Computed values

At the rigid-ion Morse (force field) level, SnSiO4 (Cmmm) (at 5 GPa) shows a V/N of 9.9 Å³ per atom.

According to SevenNet-0+D3(BJ) (machine-learned potential), CaLaZnTaO6 (Cm) has a bulk modulus B0 of 143 GPa.

At the HISS level, orthorhombic AlCoRhNi (Pmmm) (remark: doubtful) shows a V/N of 12.8 Å³ per atom.

According to HSE, HfZrGe2O8 (I-4m2) (+1.5% biaxial strain in the (100) plane) has a computed min. direct gap of 6.063 eV.

According to HSE, orthorhombic AgSn2Te3 (Immm) (+3% uniaxial deformation along [010]) has a V/N of 29.5 Å³ per atom.

According to r²SCAN, rhombohedral RbZn4P2Bi (R-3m) has a lowest Γ-point phonon frequency excluding acoustic modes (imaginary reported as negative) of 29.97 cm^-1.

At the GGA-PBEsol level, rhombohedral K2LiP (R3m) (remark: doubtful: two programs disagree under PBEsol) shows a V/N of 28.1 Å³ per atom.

According to PET-OMat-S+D3(BJ) (machine-learned potential), trigonal MgCd2Se3 (P3m1) has a ΔHf of -0.77 eV atom⁻¹.

At the HSE12 level, monoclinic YCuTe2 (Cm) shows a V/N of 28.6 Å³ per atom.

At the r²SCAN level, rhombohedral WAg5 (R32) shows a V/N of 16.9 Å³ per atom.

According to GGA-PBEsol, rhombohedral CsYTe2 (R3m) has a V/N of 37.8 Å³ per atom.

At the DFT-LDA level, hexagonal Hf2Al (P-62m) (at the lattice parameters of Ti2Al) shows a computed band gap Eg of 0.00 eV.

According to MACE-MPA-0 (machine-learned potential), RuIn3 (P42/mnm) has a lowest Γ-point phonon frequency excluding acoustic modes (imaginary reported as negative) of 45.13 cm^-1.

According to GGA-PBEsol, tetragonal CrNi2PtN (P4/mmm) has a net spin moment of 0.41 μB/atom.

At the GGA-PBEsol level, PbCdSn2Se4 (Pmmm) (+1.12% shear strain between [100] and [010]) shows an E_strain of 0.120 meV atom⁻¹ and a τ of 0.138 GPa.

At the r²SCAN level, wolframite-type GaTaO4 (P2/c) (-2.4% biaxial strain in the (001) plane) shows a lowest Γ-point phonon frequency excluding acoustic modes (imaginary reported as negative) of 117.5 cm^-1.

At the DFT-LDA level, orthorhombic ZnAsTe (Pmn21) (at the lattice parameters of CoAsTe) shows a computed band gap Eg of 0.00 eV.

According to RPA@r2SCAN, tetragonal CaMgS2 (P4/mmm) has a ΔHf of -2.09 eV atom⁻¹.

According to DFT-LDA, tetragonal In4BiSb3 (I4mm) (remark: doubtful: it relaxed to a cell whose proportions differ from the given one's by over 8%; without LO-TO splitting) has a highest optical phonon frequency at Γ of 147 cm^-1.

According to GGA-PBEsol, tetragonal CaWO4 (biaxial ε∥ = +1.5%, (001) plane) has a V/N of 13.0 Å³ per atom. In the lab, unstrained CaWO4 (I41/a) shows a volume of 13.02 Å³/atom (298 K, diffraction).

At the optB88-vdW level, cubic Y4O (Pm-3m) shows a near-Fermi-level density of states (DOS, window half-width ≈ 0.4 eV) of 1.132 states/eV per atom and a maximum phonon frequency at Γ (simulation cell) of 266.2 cm^-1.

According to r²SCAN, tetragonal ordered HgS0.4Se0.6 (I-4m2) has a mass density of 7.703 g/cc, an average distance from each atom to its closest neighbor of 2.617 Å, a unit-cell parameter a of 4.305 Å, a c-axis length of 30.33 Å and a ⟨d⟩ from the Hg site to its 4 NNs of 2.634 Å.

At the DFT-LDA level, rhombohedral PbCdSeTe (R3m) shows a V/N of 26.5 Å³ per atom.

According to SevenNet-0 (machine-learned potential), orthorhombic BeHgCdO3 (Imm2) (remark: without LO-TO splitting) has a highest optical phonon frequency at Γ of 672 cm^-1.

According to HSE, orthorhombic ordered Sn0.1Si0.5Ge0.4 (Imm2) (remark: doubtful) has an electron band mass of 0.26 m0.

According to GGA-PBEsol, Sr4SbCl5 (Immm) has a bulk modulus B0 of 30 GPa.

According to GGA-PBEsol, tetragonal BeCdGe2P4 (I-4) has a bulk modulus B0 of 81 GPa.

At the GGA-PBEsol level, tetragonal ordered Ga0.2Al0.8N (I4/m) (under an applied pressure of 4 GPa) (remark: without LO-TO splitting) shows a highest optical phonon frequency at Γ of 701 cm^-1.

At the optB86b-vdW level, Zr2NiIn (P4/mmm) shows a ΔHf of -0.35 eV atom⁻¹.

According to PET-OMat-S (machine-learned potential), monoclinic AuAsTe4 (C2/m) (under an applied pressure of 1.5 GPa) (remark: without LO-TO splitting) has a highest optical phonon frequency at Γ of 145 cm^-1.

At the r²SCAN level, cubic Cr3Ga (Fm-3m) shows a V/N of 13.6 Å³ per atom. Experimentally, Cr3Ga (Pm-3n) has a volume of 12.58 Å³/atom (diffraction).

According to PBE0, In5AlSb6 (R3) has a V/N of 33.9 Å³ per atom.